Task: estimate the revPBE result for terbium(III) phosphate (TbPO$_4$) (space group I4$_1$/amd, tetragonal).
Answer: isotropic shear modulus 55.4 GPa, isotropic Young's modulus 144 GPa, isotropic Poisson's ratio 0.301, elastic constant C11 213 GPa, elastic constant C12 23.3 GPa and elastic constant C13 85.5 GPa

When LiCl (Fm-3m) is measured, the shear modulus is 20.04 GPa (rock salt, 300 K, Hill average of single-crystal constants, ultrasonic pulse), the Young's modulus is 47.97 GPa (NaCl structure, polycrystal, 298 K, Voigt-Reuss-Hill average of single-crystal constants, from single-crystal elastic constants), the Poisson's ratio is 0.245 (298 K), the C11 is 49.4 GPa (rock-salt, single crystal, 298 K) and the C12 is 22.8 GPa (NaCl structure, single crystal, 298 K, adiabatic, ultrasonic).
Task: estimate the r²SCAN+D3 result for B1 lithium chloride.
Answer: isotropic shear modulus 26.5 GPa, isotropic Young's modulus 64.4 GPa, isotropic Poisson's ratio 0.213, elastic constant C11 68.5 GPa, elastic constant C12 21.9 GPa and elastic constant C13 21.9 GPa

Task: estimate the HSE06+D3 result for scheelite-type PbWO4 (space group I41/a) (remark: D3 may have made this false).
Answer: isotropic shear modulus 27.7 GPa, isotropic Young's modulus 73.9 GPa, isotropic Poisson's ratio 0.333, elastic constant C11 116 GPa, elastic constant C12 70.8 GPa and elastic constant C13 50.6 GPa

When CaMoO4 (I41/a) is measured, the shear modulus is 39.84 GPa (293 K, Hill average from single-crystal elastic constants), the Young's modulus is 103 GPa, the Poisson's ratio is 0.286 (tetragonal, single crystal, 298 K, Hill average of single-crystal constants, adiabatic, ultrasonic pulse), the C11 is 144 GPa (single crystal, 293 K), the C12 is 64.8 GPa (single crystal, 293 K) and the C13 is 46.6 GPa (tetragonal, single crystal, 298 K).
Task: estimate the HSEsol result for scheelite-type calcium molybdenum oxide (space group I4$_1$/a, tetragonal).
Answer: isotropic shear modulus 40.5 GPa, isotropic Young's modulus 105 GPa, isotropic Poisson's ratio 0.296, elastic constant C11 153 GPa, elastic constant C12 66.2 GPa and elastic constant C13 50.1 GPa

Q: What does revPBE+D3 give for NbFeSb (space group F-43m)?
A: The isotropic shear modulus is 92.8 GPa, the isotropic Young's modulus is 239 GPa, the isotropic Poisson's ratio is 0.287, the elastic constant C11 is 352 GPa, the elastic constant C12 is 104 GPa and the elastic constant C13 is 104 GPa.

Task: estimate the BEEF-vdW result for orthorhombic perovskite NaOsO$_3$.
Answer: isotropic shear modulus 90.3 GPa, isotropic Young's modulus 227 GPa, isotropic Poisson's ratio 0.255, elastic constant C11 270 GPa, elastic constant C12 72.2 GPa and elastic constant C13 133 GPa

Task: estimate the DFT-LDA result for Zr$_2$InC MAX phase (space group P6$_3$/mmc, hexagonal).
Answer: isotropic shear modulus 91.0 GPa, isotropic Young's modulus 223 GPa, isotropic Poisson's ratio 0.228, elastic constant C11 277 GPa, elastic constant C12 73.3 GPa and elastic constant C13 72.1 GPa

Q: What does vdW-DF2 give for rock salt strontium monotelluride (space group Fm$\bar{3}$m, cubic)?
A: The isotropic shear modulus is 20.2 GPa, the isotropic Young's modulus is 49.9 GPa, the isotropic Poisson's ratio is 0.233, the elastic constant C11 is 71.6 GPa, the elastic constant C12 is 10.9 GPa and the elastic constant C13 is 10.9 GPa.

As measured, Mg2SiO4 (Pnma) has a shear modulus of 80.5 GPa (forsterite), a Young's modulus of 198 GPa (296 K, from the bulk modulus and Poisson's ratio measured by Chung) and a Poisson's ratio of 0.239 (orthorhombic, polycrystal, 293 K, isotropic average from single-crystal data).
Task: estimate the DFT-LDA result for forsterite (Mg2SiO4) (space group Pnma).
Answer: isotropic shear modulus 83.5 GPa, isotropic Young's modulus 208 GPa, isotropic Poisson's ratio 0.246, elastic constant C11 209 GPa, elastic constant C12 77.5 GPa and elastic constant C13 76.1 GPa

Measurements on Ca2MgSi2O7 (P-421m) find a C11 of 175 GPa (295 K, piezoelectric resonance) and a C13 of 66 GPa (295 K, piezoelectric resonance).
Task: estimate the optB86b-vdW result for åkermanite (dicalcium magnesium disilicate).
Answer: isotropic shear modulus 39.1 GPa, isotropic Young's modulus 103 GPa, isotropic Poisson's ratio 0.316, elastic constant C11 151 GPa, elastic constant C12 84.5 GPa and elastic constant C13 52.5 GPa

When LaB6 (Pm-3m) is measured, the Young's modulus is 479 GPa (CaB6 type), the Poisson's ratio is 0.2, the C11 is 474 GPa (single crystal, 200 K, ultrasonic) and the C12 is 18 GPa (single crystal, 200 K, ultrasonic).
Q: What does HSE give for LaB6 (space group Pm-3m)?
A: The isotropic shear modulus is 136 GPa, the isotropic Young's modulus is 326 GPa, the isotropic Poisson's ratio is 0.203, the elastic constant C11 is 497 GPa, the elastic constant C12 is 25.9 GPa and the elastic constant C13 is 25.9 GPa.

In experiments on ZrSi2 (Cmcm), the Young's modulus is 263 GPa (293 K) and the Poisson's ratio is 0.22.
Task: estimate the r²SCAN+D4 result for C49 zirconium disilicide.
Answer: isotropic shear modulus 103 GPa, isotropic Young's modulus 246 GPa, isotropic Poisson's ratio 0.192, elastic constant C11 254 GPa, elastic constant C12 79.1 GPa and elastic constant C13 89.8 GPa